Calculated properties

Ni3Sn [P63/mmc] (+1.6% biaxial strain in the (10-10) plane) was studied in HSE06, where its atomic volume equals 12.7 Å3/atom. Experiment gives unstrained Ni3Sn (P63/mmc) a volume of 12.89 Å³/atom (diffraction).
YCo4Ga [F-43m] was studied in SevenNet-0 (machine-learned potential), where its atomic volume equals 13.8 Å3/atom.
CaF2-type CoSi2 was studied in SCAN, where its atomic volume equals 12.4 Å3/atom. Experimentally, CoSi2 (Fm-3m) has a volume of 12.87 Å³/atom (diffraction).
NiHfN2 [#141] was studied in HSE06 (remark: not the ground state; doubtful), where its atomic volume equals 10.3 Å3/atom.
Sc3ZnAl2 [#123] (+1.5% biaxial strain in the (110) plane) was studied in HSE06, where its atomic volume equals 19.5 Å3/atom.
Within vdW-DF-C09, ordered Mg0.5Zn0.5O [#115] (-2% biaxial strain in the (001) plane) is found to have an atomic volume of 11.9 Å3/atom.
KNaYScSe4 [#10] was studied in rev-vdW-DF2, where its atomic volume equals 26.2 Å3/atom.
Ba2PtH4 [#139] was studied in PET-OMat-S (machine-learned potential), where its atomic volume equals 17.9 Å3/atom.